First-principles data

At the r2SCAN level, trigonal Sr3As2 (strontium arsenide) [P-3m1] (remark: doubtful: it relaxed to a cell whose proportions differ from the given one's by over 8%) shows a Debye temperature (elastic) of 175.4 K.
According to PET-OMat-S (machine-learned potential), trigonal Li2CaSe2 [P-3m1] (remark: without LO-TO splitting) has a highest-frequency Γ mode without LO–TO splitting of 344 cm⁻¹.
According to PBEsol, ZnSbS [Pmn21] has an E_form of -0.25 eV atom⁻¹.
According to PBEsol, K2CaCdBi2 [P-4m2] has a volume per atom of 35.3 Å³/atom.
According to rVV10, tetragonal MgHgC4N4S4 [I-4] has an average electron effective mass of 1.60 m_0.
At the HSE06 level, Ag2PtCu2Al3 [Cmm2] (on the lattice of Ir2PtCu2Al3) shows a density of electronic states g(E) within roughly 0.2 eV on either side of the Fermi level of 0.242 states/eV per atom.
According to BLYP, rock-salt magnesium selenide [Fm-3m] has a calculated electronic band gap of 2.01 eV. In the lab, MgSe (zinc blende, F-43m) shows a band gap of 4.05 eV (300 K).
At the r2SCAN level, monoclinic NbP2 (niobium diphosphide) [C2/m] (ε_biax = -1% in the (001) plane) shows a unit-cell edge length a of 8.784 angstrom, a b of 3.262 angstrom, a cell length c of 7.575 angstrom, a ρ of 5.397 g/cm³, an average nearest-neighbor distance ⟨dNN⟩ of 2.452 angstrom and a shortest bond length from P to its first coordination sphere of 2.192 angstrom. In experiments on unstrained NbP2 (C2/m), the density is 5.392 g/cm³ (X-ray).
At the DD-r2SCANH+SOC level, monoclinic ordered GaP0.6As0.4 [Cm] (1 GPa) shows a calculated electronic band gap of 2.01 eV. Experiment gives GaP0.6As0.4 (alloy, F-43m) at ambient pressure a band gap of 2.1 eV (300 K).
According to SevenNet-0 (machine-learned potential), Mg5S4Te [I-4m2] has a lowest ω_opt(Γ) (< 0 if imaginary) of 47.26 cm⁻¹.
At the HSE06 level, orthorhombic Ba2GeO4 (barium orthogermanate) [Fddd] shows a calculated direct band gap of 5.336 eV, a mh* (harmonic average over directions) of 2.065 m_0, a shear modulus (VRH average) of 20.32 GPa, a Hill-averaged Young's modulus of 55.71 GPa, a ν_VRH of 0.371 and a polycrystalline longitudinal sound velocity of 4.330 km s⁻¹.
At the PBEsol+DMFT level, NaMnCl3 [R-3] (+1.5% biaxial strain in the (11-20) plane) shows a largest persistent d-electron local moment in the paramagnet of 4.882 μB and a max. instantaneous d moment of 4.894 μB.